## rock-salt sodium fluoride
LDA results
V/N: 11.5 Å3/atom
experimental value: volume = 12.44 Å³/atom (303 K, diffraction)

## GaAlAs₂ (No. 156)
r2SCAN results
V/N: 22.8 Å3/atom

## Hf2ZrMoN4 (P4mm), at 2 GPa
PBEsol results
V/N: 11.0 Å3/atom

## ferroelectric LiNbO3 (R3c)
AM05 results
V/N: 10.6 Å3/atom
experimental value: volume = 10.62 Å³/atom (293 K, diffraction)

## MoSSe (No. 186), biaxial ε_∥ = +1.6%, (0001) plane
GFN1-xTB (tight binding) results
remark: doubtful: it relaxed to a cell whose proportions differ from the given one's by over 8%
V/N: 19.4 Å3/atom

## BaPd₂Bi₂ (No. 123)
r2SCAN results
V/N: 27.8 Å3/atom

## Ga₂B₂PSb₃ (No. 160)
MACE-MPA-0 (machine-learned potential) results
V/N: 21.5 Å3/atom

## t-barium tetrafluorostannate
PET-OMat-S+D3(BJ) (machine-learned potential) results
V/N: 17.5 Å3/atom

## GdAg₂TlS₃ (No. 62)
PBE+U results
V/N: 23.6 Å3/atom

## L10 FeNi (P4/mmm), -2% uniaxial strain along [110]
EAM (force field) results
V/N: 10.3 Å3/atom
experimental value: unstrained FeNi (P4/mmm): volume = 11.49 Å³/atom (diffraction)

## NbW2Mo (Pmmm), -0.5% biaxial strain in the (001) plane
PBE results
V/N: 16.4 Å3/atom

## AuInSn (No. 38)
r2SCAN results
V/N: 24.4 Å3/atom